DFT results

Compound  Space group  Case  lab value  Theory  Result
In3ScO6  R3  -  -  TPSS  calculated bandgap energy 2.07 eV
NiO  R-3m  -2.4% biaxial strain in the (11-20) plane  -  MACE-MPA-0 (machine-learned potential)  strain energy 13.31 meV atom⁻¹; direction-averaged in-plane stress σip (positive for tension) -9.308 GPa
CaCl2  Fm-3m  -  CaCl2 (Pnnm): volume 28.09 Å³/atom (diffraction)  DFT (PBEsol)  atomic volume 24.2 Å³/atom
MgCaO2  Fd-3m  -  -  SevenNet-0 (machine-learned potential)  E − E(P4/mmm ordering) -60.69 meV atom⁻¹